First-principles data

With PET-OMat-S (machine-learned potential), we obtain for CdHgSe2 [P3m1] a cell volume per atom of 30.4 Å³/atom. Calculations on tin (Sn) [P4_32_12] with RPBE yield a cell volume per atom of 32.8 Å³/atom. Experiment gives Sn (I41/amd) a volume of 27.05 Å³/atom (diffraction). Calculations on Ca1 Ga2 O8 Si2 [P-3c1] with MACE-MPA-0 (machine-learned potential) yield a cell volume per atom of 13.8 Å³/atom. With PBE, we obtain for indium(III) phosphide (InP) [P-6m2] a cell volume per atom of 22.1 Å³/atom. Experimentally, InP (F-43m) has a volume of 25.41 Å³/atom (diffraction). With PET-OMAD-S (machine-learned potential), we obtain for TaNb2V2N5 [R3m] (at 2 GPa) a cell volume per atom of 9.7 Å³/atom. With MACE-MPA-0 (machine-learned potential), we obtain for As1 Co1 Mn1 [P4/nmm] a cell volume per atom of 13.7 Å³/atom. Calculations on Hf4CN3 [Cmmm] with PBEsol yield a cell volume per atom of 11.6 Å³/atom. With GFN1-xTB (tight binding), we obtain for C5 Ge2 Si5 [P3m1] (remark: doubtful: it relaxed to a cell whose proportions differ from the given one's by over 8%) a cell volume per atom of 13.8 Å³/atom. Calculations on C54 TiSi2 [Fddd] (-1% biaxial strain in the (001) plane) with LDA yield a cell volume per atom of 13.3 Å³/atom. Measurements on unstrained TiSi2 (Fddd) find a volume of 14.14 Å³/atom (diffraction). With CHGNet 0.3.0 (machine-learned potential), we obtain for Ga3NAs2 [I-4m2] a cell volume per atom of 19.3 Å³/atom. Calculations on Co2 Ir1 [P3m1] (+0.5% uniaxial strain along [1-100]) with PBE yield a cell volume per atom of 12.4 Å³/atom. With SevenNet-l3i5 (machine-learned potential), we obtain for Al1 Se3 Y1 [P6_3/mmc] a cell volume per atom of 26.1 Å³/atom. Calculations on O5 Sn2 Zn1 [Cmcm] with PBE yield a cell volume per atom of 13.7 Å³/atom. With MACE-MPA-0 (machine-learned potential), we obtain for Be2 Cr1 [P6_3/mmc] (-0.8% biaxial strain in the (10-10) plane) a cell volume per atom of 8.6 Å³/atom. With PET-OMat-S (machine-learned potential), we obtain for Cd2 Mg1 Te4 Zn1 [I-4] (+0.5% biaxial strain in the (001) plane) a cell volume per atom of 34.2 Å³/atom. Calculations on Ge4 Pb1 S5 [I4/mmm] with PBE yield a cell volume per atom of 22.2 Å³/atom.